Computed values

At the vdW-DF2 level, Mg2Sc2MoWO8 in C2/m (-0.75% uniaxial strain along [010]) (remark: not the ground state; doubtful: the run may have ended in a false, metastable or unconverged electronic or spin state) shows a largest spin moment on one atom of 0.042 μB.
According to HSE06, CaSnN₂ in No. 122 (remark: doubtful) has an energy of formation of -0.4 eV per atom.
According to HSE06, Cu₂AlTlSe₄ in No. 82 has a calculated smallest direct gap of 0.710 eV.
According to LDA, rhombohedral Al₄C₃ in No. 166 (-1.5% uniaxial strain along [1-100], other dimensions held) has a calculated smallest direct gap of 1.955 eV.
According to vdW-DF3-opt1, BaSrAuGa in No. 160 has a density of states within about 0.2 eV of the Fermi level of 0.812 states/eV per atom and a mean Fermi velocity of 2.717 10⁵ m/s.
In experiments on BAs (F-43m) at ambient pressure, the refractive index is 3.04 (at 908 nm, Fabry-Perot interference). At the AM05 level, cubic BAs in F-43m (at 3 GPa) shows a mean electronic relative permittivity of 9.722, a long-wavelength refractive index (mean over directions) of 3.118 and a birefringence (extraordinary less ordinary index) of 0.000.
At the LDA level, CsMg₄PAs₂ in No. 123 shows a calculated smallest direct gap of 1.115 eV.
At the SOGGA level, AgAlS2 in P3m1 (-1.6% biaxial strain in the (11-20) plane) shows an energy relative to the unstrained cell of 5.316 meV/atom and a mean in-plane stress, positive in tension of -2.961 GPa.
At the PBEsol level, ScGe₂NbO₈ in No. 82 shows a lowest optical phonon at the zone centre (negative if imaginary) of 141.8 cm⁻¹, a mean electronic relative permittivity of 5.538, a mean lattice thermal conductivity at 300 K of 6.049 W/(m K), a lattice thermal conductivity across the c axis at 300 K of 6.854 W/(m K), a lattice thermal conductivity along the c axis at 300 K of 4.441 W/(m K) and a mean lattice thermal conductivity at 300 K with a single isotope of each element of 6.088 W/(m K).
At the PBEsol level, Ag4Al3 in Immm shows a lowest optical phonon at the zone centre (negative if imaginary) of 56.02 cm⁻¹.
According to OFR2, BaSrLuBiO₆ in No. 216 (remark: doubtful: the cell and its end members may not have kept one structure) has an energy of mixing from Ba2LuBiO6 and Sr2LuBiO6 in the Fm-3m structure of 1.967 meV/atom.
At the r²SCAN level, TiNb₂Mo₃ in No. 35 shows a longest distance from Mo to its first shell of neighbours of 3.224 Å.
At the PBEsol level, RuPtCuAl in No. 47 shows a transverse speed of sound in a polycrystal of 2.692 km/s and an elastic Debye temperature of 380.3 K.
At the r²SCAN level, ZrCoNiZn in No. 216 (+0.5% uniaxial strain along [111]) shows a volume of 14 Å³ per atom.
At the SevenNet-l3i5 (machine-learned potential) level, Mg₃Co₂Ga in No. 123 shows a bulk modulus of 64 GPa.
According to WC, MgTi₂Zr in No. 99 (remark: doubtful) has a mean Fermi velocity of 2.203 10⁵ m/s.
At the PET-OMAD-S (machine-learned potential) level, CdBeSe₂ in No. 122 shows a bulk modulus of 62 GPa.
At the r²SCAN level, MnReRh₄Al₆ in No. 139 shows a net moment of 0.3 μB per atom.
According to r²SCAN+D3(BJ)-ATM, ordered Mg₀.₅Cd₀.₂₅Zn₀.₂₅Se₀.₅S₀.₅ in No. 8 (remark: doubtful: it includes the strain energy of another functional's geometry) has an energy of mixing from Mg2CdZnSe4 and Mg2CdZnS4 in the Cm structure of 4.748 meV/atom.
At the HSE06 level, Ca2BiNbO6 in C2/m shows a mean distance from the Ca site to its 5 nearest neighbours of 2.388 Å.
According to r²SCAN, Rb₂AgAuTe₂ in No. 187 (on the lattice of K2AgAuTe2) has a density of states within about 0.2 eV of the Fermi level of 0.029 states/eV per atom.
At the PET-OMAD-S (machine-learned potential) level, AgCu₅ in No. 123 (+1.5% uniaxial strain along [110]) (remark: without LO-TO splitting) shows a top optical phonon of 245 cm⁻¹.
At the MGGAC level, MnZrF₆ in No. 225 (on the lattice of MnTiF6) shows a calculated band gap of 2.9 eV.
At the HSE06 level, ordered WSe₁.₅Te₀.₅ in No. 156 (-3% biaxial strain in the (0001) plane) shows a calculated band gap of 1.4 eV.